Q: What does r²SCAN give for TlAgCuO4 (C2/c)?
A: The ΔE$_f$ is -0.54 eV/atom.

Task: estimate the r²SCAN result for tetragonal Ag2 Ba2 Fe1 O2 Se2 (I4/mmm, no. 139).
Answer: theoretical VBM–CBM gap 1.29 eV

Q: What does HSE give for trigonal Bi2 Hg1 O6 (P$\bar{3}$1m, no. 162)?
A: The ΔE$_f$ is -0.54 eV/atom.

Task: estimate the HSE result for triclinic thallium tetrathiophosphate (Tl$_3$PS$_4$) (P$\bar{1}$, no. 2).
Answer: theoretical VBM–CBM gap 2.50 eV
When Tl3PS4 (Pnma) is measured, the band gap is 2.2 eV (from P K emission and absorption edges, error 0.3 eV, X-ray emission and absorption).

Task: estimate the r²SCAN result for rhombohedral Fe2 Nb1 O6 V1 (R3, no. 146).
Answer: atomic volume 10.6 Å3/atom

Task: estimate the r2SCAN+U result for triclinic Co1 O6 Sr2 Tc1 (P$\bar{1}$, no. 2) (remark: the magnetic order is undecided).
Answer: maximum atomic magnetic moment μ$_{max}$ 2.61 μB, μ_0M_s 0.19 T, abs(P(E$_F$)) 100 % and energy of the lowest non-ferromagnetic order relative to the ferromagnetic state 2 meV per magnetic atom

Task: estimate the GGA-PBE result for Ba3SiO4I2 (C2/c).
Answer: ΔE$_f$ -2.67 eV/atom

Task: estimate the r2SCAN+rVV10 result for orthorhombic barium thioaluminate (BaAl$_2$S$_4$) (Ama2, no. 40).
Answer: energy above the convex hull of competing phases 14 meV/atom

Task: estimate the r²SCAN result for cubic Ag1 S4 Ti2 (Fd$\bar{3}$m, no. 227).
Answer: theoretical density 4.02 g/cm^3, energy above the convex hull of competing phases 23 meV/atom, energy of cohesion 4.70 eV/atom and density of states at the Fermi energy 0.38 per eV per atom

Task: estimate the r²SCAN result for trigonal N2 Se1 U2 (P$\bar{3}$m1, no. 164).
Answer: ΔE$_f$ -1.81 eV/atom

Q: What does r²SCAN give for rhombohedral Co1 Re3 Zr2 (R$\bar{3}$m, no. 166)?
A: The theoretical VBM–CBM gap is 0.00 eV.

Task: estimate the HSE result for triclinic Hf7 O20 Ti3 (P$\bar{1}$, no. 2).
Answer: theoretical VBM–CBM gap 4.61 eV

Q: What does r²SCAN give for monoclinic Ag2 Cu1 F6 (P2$_1$/c, no. 14)?
A: The theoretical VBM–CBM gap is 0.00 eV.

Q: What does r2SCAN+U+rVV10 give for Na2Mn5Cl12 (C2/m) (remark: the magnetic order is undecided)?
A: The magnetic moment is 0.00 μ_B/atom.

Task: estimate the r2SCAN+rVV10 result for monoclinic I2 N1 Sr1 Y1 (C2/m, no. 12).
Answer: atomic volume 30.3 Å3/atom

Q: What does r2SCAN+U give for triclinic Fe2 O6 Ti1 V1 (P1, no. 1)?
A: The magnetic moment is 0.00 μ_B/atom.

Q: What does r2SCAN+U give for cubic chromium(II) fluoride (CrF$_2$) (Im$\bar{3}$m, no. 229)?
A: The theoretical VBM–CBM gap is 3.41 eV.

Task: estimate the r²SCAN result for calcite-type scandium borate (R$\bar{3}$c, no. 167).
Answer: B$_0$ 176 GPa
As measured, ScBO3 (R-3c) has a bulk modulus of 166 GPa (synchrotron powder XRD in a diamond anvil cell at room temperature).

Task: estimate the r2SCAN+U result for orthorhombic F4 K1 Ti1 (Amm2, no. 38).
Answer: maximum atomic magnetic moment μ$_{max}$ 0.68 μB, μ_0M_s 0.00 T and energy of the lowest non-ferromagnetic order relative to the ferromagnetic state -21 meV per magnetic atom

Task: estimate the HSE result for rhombohedral cobalt iodide (CoI$_2$) (R$\bar{3}$m, no. 166).
Answer: theoretical VBM–CBM gap 2.68 eV

Q: What does r²SCAN give for hexagonal As1 Pd1 U1 (P6$_3$/mmc, no. 194)?
A: The theoretical density is 10.95 g/cm^3, the energy above the convex hull of competing phases is 15 meV/atom and the energy of cohesion is 5.04 eV/atom.

Task: estimate the r²SCAN result for cubic Cr6 Pt1 W1 (Pm$\bar{3}$, no. 200).
Answer: atomic volume 13.9 Å3/atom

Q: What does HSE give for rhombohedral Ca1 Hf1 O6 Y2 (R3, no. 146)?
A: The ΔE$_f$ is -3.54 eV/atom.

Q: What does HSE give for Li2SiTeO6 (P-31c)?
A: The theoretical VBM–CBM gap is 5.42 eV.